Calculated properties

According to GGA-PBEsol, hexagonal Ni3Au (space group P6_3/mmc, #194) has a bulk modulus of 208 GPa.
At the r2SCAN+rVV10 level, orthorhombic NbMoTe4 (space group Amm2, #38) shows a lattice constant a of 3.657 Å, a lattice constant b of 13.88 Å, a lattice constant c of 6.256 Å, a density of 7.311 g/cm³, a mean distance to the nearest neighbour of 2.740 Å and a shortest distance from Nb to its first shell of neighbours of 2.780 Å.
At the rev-vdW-DF2 level, TaPtSe4 (space group P-3m1) (P-3m1 order with 0% unlike pairs) shows a density of states within about 0.4 eV of the Fermi level of 0.344 states/eV per atom.
According to HSE, monoclinic Sn2CdHgSe4 (space group P2/m, #10) (at the lattice parameters of Sn2CdHgS4) has a theoretical band gap of 0.00 eV.
According to GW (G0W0 from r2SCAN), monoclinic HfIn2F8 (space group C2/m, #12) has a theoretical band gap of 6.32 eV.
According to SG4, monoclinic ZrPd3Ge2Si2 (space group Pm, #6) (at the lattice parameters of ZrCo3Ge2Si2) has a density of states within about 0.2 eV of the Fermi level of 0.310 states/eV per atom.
At the SCAN level, chalcopyrite CuBSe2 (space group I-42d) (at 6 GPa) shows a theoretical smallest direct gap of 1.593 eV.
At the BLYP level, hexagonal NbIr2 (space group P6/mmm, #191) shows a density of states within about 0.2 eV of the Fermi level of 1.247 states/eV per atom, a mean Fermi velocity of 4.385 10⁵ m/s, a shear modulus (Hill average) of 47.95 GPa, a Young's modulus (Hill average) of 135.5 GPa, an elastic constant C11 of 383.0 GPa and an elastic constant C12 of 322.3 GPa.
At the r²SCAN level, rhombohedral W2RhAl3 (space group R-3m, #166) shows a formation energy of -0.38 eV per atom.
According to r2SCAN+D3(BJ), monoclinic C4H5ClN2O4 (space group P2_1/c, #14) has a volume of 9.9 Å³ per atom. As measured, C4H5ClN2O4 (P21/c) has a volume of 10.63 Å³/atom (294 K, diffraction).
At the GGA-PBEsol level, tetragonal MgZrO3 (magnesium zirconate) (space group P4mm, #99) shows a formation energy of -2.87 eV per atom.
At the PET-OMat-S (machine-learned potential) level, tetragonal Sc5PdGa4 (space group P4/mmm, #123) (remark: without LO-TO splitting) shows a highest zone-center phonon of 243 cm⁻¹.
According to HSE, monoclinic CsAgAu2Se2 (space group C2/m, #12) has a theoretical band gap of 2.58 eV.
According to r2SCAN+D3(BJ), PdO2F5 (space group P1) (at 0.5 GPa) has a volume of 12.1 Å³ per atom.
According to MS-PBEl, orthorhombic MgIrSn2 (space group Cmcm, #63) (remark: doubtful: it includes the strain energy of another functional's geometry) has a formation energy of -0.37 eV per atom.
At the rev-vdW-DF2 level, trigonal Zr2SnS2Se4 (space group P3m1, #156) (remark: doubtful: the gap is so narrow that the bands may be inverted) shows an electron effective mass of 0.45 electron masses.
At the r²SCAN level, PbMn4Se2Te3 (space group I-4m2) shows a largest spin moment on one atom of 4.486 μB.
At the PBEsol+SOC level, hexagonal NiCo6Ge (space group P-6m2, #187) shows a magnetic moment of 1.15 μB per atom.
According to HSE06+D3(BJ), 1T-silicon ditelluride (-1.5% [11-20] uniaxial strain) (remark: doubtful: the k-mesh, or the interpolation on it, may be too coarse) has a density of states within about 0.2 eV of the Fermi level of 0.308 states/eV per atom and a mean Fermi velocity of 5.681 10⁵ m/s.
According to HSE, trigonal Ni2CuIn2 (space group P3m1, #156) has a volume of 16.0 Å³ per atom.
At the LDA (VWN) level, cubic VRe2 (space group Fd-3m, #227) shows a density of states within about 0.2 eV of the Fermi level of 1.575 states/eV per atom, a spin polarisation near the Fermi level of 0.44 % and a largest spin moment on one atom of 0.256 μB.
According to PBEsol0, orthorhombic CsLiSe (space group Cmcm, #63) has a theoretical smallest direct gap of 3.348 eV.
At the HSE level, hexagonal SrO (strontia) (space group P6_3/mmc, #194) (-2% biaxial strain parallel to (11-20)) shows a theoretical band gap of 4.45 eV. Experimentally, unstrained SrO (Fm-3m) has a band gap of 5.77 eV.
According to GFN1-xTB (tight binding), tetragonal Al4P3Sb (space group P-4m2, #115) has a volume of 22.2 Å³ per atom.